DFT results

| Formula | Space group | System | Functional | Remark | Result | measured |
|---|---|---|---|---|---|---|
| monoclinic TlSbF$_{4}$ | No. 5 | +1% biaxial strain in the (001) plane | HSE06 | - | average volume per atom 22.1 Å³ per atom | unstrained TlSbF4 (P21/c): volume 18.04 Å³/atom (diffraction) |
| orthorhombic NbMo$_{2}$Cu | No. 40 | - | GGA-PBEsol | doubtful | electron-phonon coupling constant λ 1.905; mean free path l$_{e}$ of conduction electrons at 300 K 0.861 nm | - |
| Ti2VB6 | P6/mmm | - | LDA | - | average volume per atom 8.0 Å³ per atom | - |
| orthorhombic AgGaSSe | No. 24 | - | GGA-PBEsol | doubtful | orientation-averaged phonon thermal conductivity at 300 K 0.867 W/(m K); mean κ$_{lat}$ of the monoisotopic crystal at T = 300 K 0.871 W/(m K) | - |
| trigonal ScInAlN$_{3}$ | No. 156 | - | TPSS | - | directionally averaged hole effective mass (harmonic mean) 0.677 mₑ | - |
| monoclinic Au$_{2}$CS$_{3}$ | No. 11 | - | rVV10 | - | lowest q = 0 optical phonon frequency ν$_{opt}$ (minus sign if imaginary) 17.17 cm⁻¹ | - |
| SrCaAgSb | F-43m | - | AM05 | - | formation enthalpy -0.65 eV per atom | - |
| triclinic Ba$_{2}$TlInBr$_{5}$Cl | No. 1 | - | r²SCAN | - | low-frequency dielectric constant 11.3 | - |